Crystal & Space group & Case & Theory & Remark & Result & expt. \\
\hline
InGa2BP4 & No. 160 & (0001) plane strained biaxially by +0.5% & GW (G0W0@HSE06) & - & computed min. direct gap 1.068 eV & - \\
Sr2SeH2 & No. 139 & - & SCAN0 & - & computed min. direct gap 4.207 eV & - \\
RbIn2TlSe4 & No. 187 & (10-10) plane strained biaxially by -1% & DSH+SOC & - & computed min. direct gap 1.794 eV & - \\
GeC & No. 160 & lattice parameters set to SiC values & DD-r2SCANH & - & computed min. direct gap 4.885 eV & - \\
wurtzite CdS & No. 186 & shear strain of +1.5% between the [0001] and [1-100] directions & GLLB-SC & - & computed min. direct gap 2.376 eV & unstrained CdS (P63mc): band gap = 2.42 eV \\
BSF & No. 156 & lattice parameters set to BSeF values & rev-vdW-DF2 & - & computed min. direct gap 4.001 eV & - \\
TiGeO4 & I-4m2 & - & hybrid DFT (HSE06) & - & computed min. direct gap 4.343 eV & - \\
CsNa2Sb & No. 225 & - & DFT (r2SCAN) & - & computed min. direct gap 1.401 eV & - \\
Sr3Al2O6 & No. 139 & - & hybrid DFT (HSE06) & - & computed min. direct gap 3.862 eV; hole effective mass (harmonic mean over directions) 1.049 mₑ & Sr3Al2O6 (Pa-3): band gap = 6.3 eV \\
ScAgTe2 & P-3m1 & - & B1WC & - & computed min. direct gap 1.738 eV & - \\
HfZrPtS6 & No. 156 & - & HSE06+D3(BJ) & - & computed min. direct gap 1.839 eV; hole effective mass (harmonic mean over directions) 0.724 mₑ; Voigt–Reuss–Hill shear modulus 37.78 GPa; aggregate Young's modulus Y (VRH) 91.28 GPa; c11 179.3 GPa; c12 38.59 GPa & - \\
RbBe4As3 & No. 123 & - & evGW@r2SCAN & - & computed min. direct gap 1.683 eV & - \\
MgHgZn2Te4 & P3m1 & - & AM05 & - & computed min. direct gap 0.534 eV & - \\
Zr3S4Se2 & No. 12 & lattice parameters set to Sn3S4Se2 values & HSE06+D3(BJ) & - & computed min. direct gap 1.397 eV & - \\
Sr3OS2 & No. 164 & - & DFT (LDA) & - & computed min. direct gap 2.518 eV & - \\
MgCd3Se4 & Pmm2 & - & hybrid DFT (HSE06) & - & computed min. direct gap 1.948 eV & - \\
Na2LiSb & F-43m & - & vdW-DF-cx & - & computed min. direct gap 0.987 eV & - \\
ordered Sn0.125Si0.875 & No. 38 & lattice parameters set to GeSi7 values & HISS & - & computed min. direct gap 0.945 eV & - \\
4H-ZnS & - & uniaxial [0001] strain of -0.8% & DFT (r2SCAN) & - & computed min. direct gap 2.788 eV & unstrained ZnS (4H, P63mc): band gap = 3.85 eV \\
wurtzite BeO & - & +2% [1-100] uniaxial strain, lateral dimensions fixed & HISS & - & computed min. direct gap 10.59 eV & unstrained BeO (wurtzite, P63mc): band gap = 10.63 eV (77 K, direct) \\
KBiSe2 & No. 160 & at p = 3 GPa & r2SCAN+D3(BJ)-ATM & - & computed min. direct gap 1.788 eV & KBiSe2 (alloy, Fm-3m) at ambient pressure: band gap = 0.84 eV (diffuse reflectance) \\
K4HClBr2 & No. 10 & - & hybrid DFT (HSE06) & - & computed min. direct gap 5.033 eV & - \\
ordered BeS0.2Te0.8 & No. 160 & (10-10) plane strained biaxially by +1% & hybrid DFT (HSE06) & - & computed min. direct gap 2.627 eV; energy relative to the unstrained structure 1.854 meV atom⁻¹; ⟨σ_∥⟩ (tension positive) 1.414 GPa & - \\
orthorhombic ZnAs & - & at p = 4 GPa & hybrid DFT (HSE06) & doubtful & computed min. direct gap 1.582 eV & - \\